rSCAN gives pyrophanite (manganese(II) titanate) a largest spin moment on one atom of 4.039 μB. In experiments on it, the ordered moment is 4.6 μB (for Mn, neutron diffraction).
DFT (r2SCAN) predicts that Co7LuO12 [No. 71] has a largest spin moment on one atom of 1.910 μB.
DFT (r2SCAN) gives Ta2V2Zn2O9 [No. 165] a largest spin moment on one atom of 2.510 μB.
DFT (r2SCAN) predicts that BiMn2Cl [No. 156] (pressure: 1.5 GPa) has a largest spin moment on one atom of 4.232 μB.
DFT (r2SCAN) gives V2Mn3In3O14 [No. 157] a largest spin moment on one atom of 3.890 μB.
DFT (r2SCAN) gives MnCrCd2F10 [No. 14] a largest spin moment on one atom of 3.750 μB.
DFT (PBE) predicts that iron(II) aluminate spinel (under uniaxial strain of +1% in the [110] direction) has a largest spin moment on one atom of 3.482 μB, an energy relative to the unstrained cell of 0.567 meV/atom and a uniaxial stress, positive in tension of 2.016 GPa.
DFT (r2SCAN) predicts that rutile-type cobalt difluoride has a largest spin moment on one atom of 2.620 μB. In the lab, it shows an ordered moment of 2.57 μB (for Co, at a low temperature).
PBE+U predicts that rutile nickel difluoride [No. 136] ((001) in-plane biaxial strain of -1.2%) has a largest spin moment on one atom of 1.870 μB, an energy relative to the unstrained cell of 2.087 meV/atom and a mean in-plane stress, positive in tension of -2.054 GPa. Experimentally, unstrained NiF2 (tetragonal, P42/mnm) has an ordered moment of 2 μB (for Ni, 23 K).
PBE+U predicts that In6Ni3Eu [No. 59] has a largest spin moment on one atom of 6.730 μB.
PW91 predicts that NaMnBi [P4/nmm] (+1.5% biaxial strain in the (110) plane) has a largest spin moment on one atom of 4.000 μB. In the lab, unstrained NaMnBi (PbFCl type, P4/nmm) shows an ordered moment of 4.58 μB (for Mn, extrapolated to 0 K).
rSCAN gives orthorhombic CrVO4 [Cmcm] a largest spin moment on one atom of 2.815 μB. In the lab, CrVO4 (Cmcm) shows an ordered moment of 2.1 μB (powder, for Cr, 4.2 K, low-resolution neutron diffraction).
PBE+U gives Ni13Gd4B4 [No. 65] a largest spin moment on one atom of 6.910 μB.
PBE+U predicts that zinc chromite (ZnCr2O4) [No. 141] has a largest spin moment on one atom of 2.930 μB.
DFT (PBE) predicts that Sr2MnTeO6 [I4/m] has a largest spin moment on one atom of 4.823 μB.
DFT (PBE) predicts that GdKSeTe [No. 160] has a largest spin moment on one atom of 6.763 μB.